Calculated properties

GGA-PBEsol gives CaB2PtO6 (R-3, rhombohedral) (remark: doubtful) an electron effective mass m* of 2.90 m_e.
MACE-MPA-0 (machine-learned potential) predicts that ZrCaSi2 (Amm2, orthorhombic) has a Voigt–Reuss–Hill shear modulus of 57.52 GPa, a Young's modulus E in the Hill approximation of 139.5 GPa, a Voigt-Reuss-Hill Poisson ratio ν_VRH of 0.213, a polycrystalline longitudinal sound velocity of 6.350 km/s, a transverse wave speed c_T in a polycrystalline solid of 3.835 km/s and a Debye temperature Θ_D from the average sound velocity of 465.8 K.
r²SCAN gives ZnK6S4 (P6_3mc, hexagonal) an enthalpy of formation of -1.28 eV atom⁻¹.
LDA predicts that Sc5Y2N7 (R-3m, rhombohedral) has a density of states N(E) averaged over approximately E_F ± 0.4 eV of 0.048 states/eV per atom.
PET-MAD-S 1.6 (machine-learned potential) predicts that rock salt HfC (+2% [001] uniaxial strain) (remark: without LO-TO splitting) has a top zone-centre optical mode of 424 cm⁻¹.
PBE+D2 predicts that δ3-MoN has an enthalpy of formation of -0.56 eV atom⁻¹. Experimentally, MoN (phase not stated) has a formation enthalpy of -17 kcal/mol.
GGA-PBEsol gives Pb2STe (Pmmn) a calculated direct gap E_g,dir of 0.269 eV.
rVV10 predicts that ScGe2InTe5 (P3m1) (+1% biaxial strain in the (0001) plane, other dimensions held) has a Fermi-level density of states of 0.117 states/eV per atom, a strain energy of 1.685 meV atom⁻¹ and an average in-plane stress (σ_xx + σ_yy)/2 (tensile > 0) of 0.897 GPa.
revPBE predicts that La2YAlO6 (Amm2) has an enthalpy of formation of -3.22 eV atom⁻¹.
GGA-PBEsol gives half-Heusler NiErSb (F-43m, cubic) a mass density of 9.427 g/cm³, a mean nearest-neighbor separation of 2.710 angstrom, a cell parameter a of 6.257 angstrom and a mean Er-site bond distance (CN = 4) of 2.710 angstrom. Experimentally, it has a = 6.247 Å (half-Heusler, MgAgAs type).
LDA gives Ni9GaAl2 (P4/mmm) (+2% uniaxial strain along [100]) a maximum local spin moment of 0.118 μ_B, a strain energy of 1.749 meV atom⁻¹ and a uniaxial stress σ (positive in tension) of 2.660 GPa.
GW (G0W0@LDA) gives GaInN2 (P3m1, trigonal) a calculated band-gap energy of 1.01 eV. In experiments on In0.5Ga0.5N (alloy, wurtzite, P63mc), the band gap is 1.75 eV (film, 295 K, optical absorption).